First-principles data

GaCu2Y3Mg3 in P-62m, No. 189 by r²SCAN+D3(BJ)-ATM (remark: doubtful) → density of states within about 0.2 eV of the Fermi level 0.613 states/eV per atom
Ag2SnSTe2 in Cmc21, (100) surface, 6.6 Å film by r²SCAN → electron affinity 4.32 eV
Ca2Sr5(010) in C2/m, No. 12, 8.7 Å film by PBEsol → work function 2.56 eV
Sc8C3N in R-3m by LDA → density of states within about 0.4 eV of the Fermi level 0.764 states/eV per atom
USeO5 in P21/m, sheet, 1 layer by r²SCAN+D3(BJ)-ATM → cleavage energy 0.36 J/m2
Ga2Ca2O5 in Ima2, No. 46, Cu-for-Ga substitution (Cu_{Ga}) (6-fold site), 1 in 8 by r²SCAN+SOC → substitution energy 3.86 eV
Ni3Ge2(0001) in R-3m, No. 166, 18.3 Å film by HISS → work function 4.81 eV
MgScZr2, (110) film, about 9 Å thick, with Cd for the outermost Mg by vdW-DF2 → calculated band gap 0.00 eV
AlAgTlF5 in Imm2, No. 44 by LDA (remark: doubtful: it includes the strain energy of another functional's geometry) → energy of mixing from Tl2AlF5 and Ag2AlF5 in the I4mm structure 23.32 meV/atom
ZrHgS2 in C2/c, (100) surface, 6.2 Å film by HISS → ionization potential 5.97 eV
AlAgCoTi in P4mm, No. 99 by r²SCAN → lattice constant a 2.849 Å, lattice constant c 7.017 Å
Al4PdSi(110) in I4_1/amd, No. 141, 8.4 Å film by PBEsol → work function 4.48 eV
pyrite-type palladium pernitride, As-for-Pd substitution (As_{Pd}), 25% As by HSE06 (remark: doubtful: a missing or small moment may come from starting with too little spin, or none) → calculated gap between filled and empty levels 0.000 eV
MgAu2Zn in Immm by AM05 → calculated band gap 0.00 eV
Ti2PbCaO6 in Amm2, No. 38, neutral O self-interstitial (O_{i}), 40-atom cell by OFR2 → calculated widest gap near the Fermi level 2.385 eV, calculated gap between filled and empty levels 2.385 eV
Ti6C2N in P4_2/mnm, No. 136 by PET-OMAD-S (machine-learned potential) → lowest optical phonon at the zone centre (negative if imaginary) -147.3 cm⁻¹
Pb3Sn2S3Se2 in I4mm, (110) surface, 8.9 Å film by WC → electron affinity 3.56 eV
ZnMg5 in P4/mmm, No. 123, neutral Mg monovacancy (V_{Mg}) (site 2 of 3), 54-atom cell, Zn-rich by PBEsol (remark: doubtful) → formation energy 0.94 eV
Al4AsSb3 in P3m1, (11-20) surface, 8.5 Å film by PBEsol → surface energy 0.54 J/m2
AuRhAg2 in Cmmm, No. 65 by AM05 → density of states within about 0.4 eV of the Fermi level 0.837 states/eV per atom, spin polarisation near the Fermi level -18.53 %, largest spin moment on one atom 0.517 μB
WMoZrO8 in Cm, No. 8 by PBEsol → long-wavelength refractive index (mean over directions) 2.022
Mn3Sr2As2O2 in C2/m, No. 12 by HSE06 → density of states within about 0.4 eV of the Fermi level 0.120 states/eV per atom, spin polarisation near the Fermi level -25.12 %, largest spin moment on one atom 4.532 μB [observed: Mn3Sr2As2O2 (I4/mmm): ordered moment 3.4 μB (for Mn in the Mn₂As₂ layers, at 4 K, by neutron diffraction)]
vanadium monosulfide in P-6m2, No. 187, neutral H interstitial (H_{i}), 36-atom cell, S-rich by PBEsol → formation energy 0.45 eV
Ti2MoCu in Fm-3m by PET-OMAD-S (machine-learned potential) → lowest optical phonon at the zone centre (negative if imaginary) 179.2 cm⁻¹